WC predicts that chalcopyrite MgSiN$_2$ has a calculated direct band gap of 3.575 eV. As measured, MgSiN2 (Pna21) has a smallest direct gap of 6.35 eV (film, optical transmittance). OFR2 gives Zn4S3Te (Amm2) a calculated direct band gap of 0.900 eV. hybrid DFT (HSE06) gives SrLiP (P4/nmm, #129) a calculated direct band gap of 1.547 eV. HSE06+D3(BJ) predicts that ordered LuI$_{0.5}$Cl$_{0.5}$Br$_2$ (P1, #1) (lattice fixed to that of In$_2$IClBr$_4$) has a calculated direct band gap of 4.230 eV. r2SCANh predicts that BaAl2SiSe6 (P1) (+2.4% biaxial strain in the (010) plane, other dimensions held) has a calculated direct band gap of 3.726 eV. TPSSh predicts that ordered Ga$_{0.5}$In$_{0.5}$S (R3m, #160) has a calculated direct band gap of 1.726 eV. DFT (LDA) predicts that CdI2-type SiS$_2$ (P-3m1, #164) ((0001) biaxial strain, ε = -1.5%) has a calculated direct band gap of 1.907 eV. hybrid DFT (HSE06) gives HgPbMg$_2$Te$_4$ (P3m1, #156) a calculated direct band gap of 1.548 eV. DSH predicts that GaInPoSe$_2$ (Cc, #9) has a calculated direct band gap of 2.165 eV. DFT (r2SCAN) predicts that Ti$_4$Bi$_2$O$_{11}$ (C2/m, #12) ((001) biaxial strain, ε = -2%) has a calculated direct band gap of 2.912 eV. N12-SX predicts that zincblende GaAs (+4.5% [001]/[110] shear strain) has a calculated direct band gap of 1.178 eV, a strain energy E$_s$ of 8.978 meV atom⁻¹ and a tangential stress of 2.785 GPa. In the lab, unstrained GaAs (zincblende, F-43m) shows a band gap of 1.42 eV (298 K). hybrid DFT (HSE06) predicts that ordered In$_{0.5}$Ga$_{0.5}$As$_{0.25}$Sb$_{0.75}$ (Pmm2, #25) has a calculated direct band gap of 0.211 eV. N12-SX gives ordered SrGe$_2$Sb$_{1.5}$As$_{0.5}$ (Cm, #8) (lattice fixed to that of Sr$_2$Sn$_4$Sb$_3$As) a calculated direct band gap of 0.363 eV. hybrid DFT (HSE06) gives ordered LiTlS$_{0.5}$Te$_{1.5}$ (C2, #5) a calculated direct band gap of 1.346 eV. DFT-PBEsol gives double perovskite WZnBa$_2$O$_6$ ((110) biaxial strain, ε = +3.6%) a calculated direct band gap of 2.992 eV. hybrid DFT (HSE06) predicts that InTlCs$_2$Cl$_4$ (P2/m, #10) (lattice fixed to that of Cs$_2$TlInBr$_4$) has a calculated direct band gap of 4.164 eV. HSEsol+SOC gives ordered In$_{0.125}$Ga$_{0.875}$Se$_{0.75}$S$_{0.25}$ (P3m1, #156) (+2% [11-20] uniaxial strain, lateral dimensions fixed) a calculated direct band gap of 1.444 eV. DFT (LDA) predicts that wurtsalt ZrZnN$_2$ (P3m1, #156) has a calculated direct band gap of 2.616 eV. DD-r2SCANH gives B3 MgSe ((110)-plane biaxial strain: +3%, cell clamped out of plane) a calculated direct band gap of 4.066 eV. Experiment gives unstrained MgSe (zinc blende, F-43m) a band gap of 4.05 eV (300 K). DFT-PBEsol gives cubic perovskite CdCsCl$_3$ ((001) biaxial strain, ε = +1.5%) a calculated direct band gap of 2.161 eV. As measured, unstrained CdCsCl3 (P63/mmc) has an optical gap of 4.75 eV (optical absorption). hybrid DFT (HSE06) gives In$_2$Mg$_2$O$_5$ (R3m, #160) a calculated direct band gap of 3.195 eV. PBE0 predicts that CdO (F-43m) has a calculated direct band gap of 1.647 eV. As measured, CdO (Fm-3m) has a smallest direct gap of 2.2 eV. DFT (r2SCAN) predicts that ordered In$_{0.5}$Al$_{0.5}$BN$_2$ (Pm, #6) (uniaxial [001] strain of -0.75%) has a calculated direct band gap of 2.685 eV. hybrid DFT (HSE06) gives MgCu$_2$GeSe$_4$ (I-4, #82) a calculated direct band gap of 1.390 eV and a hole eff. mass (directional harmonic avg.) of 0.397 m0.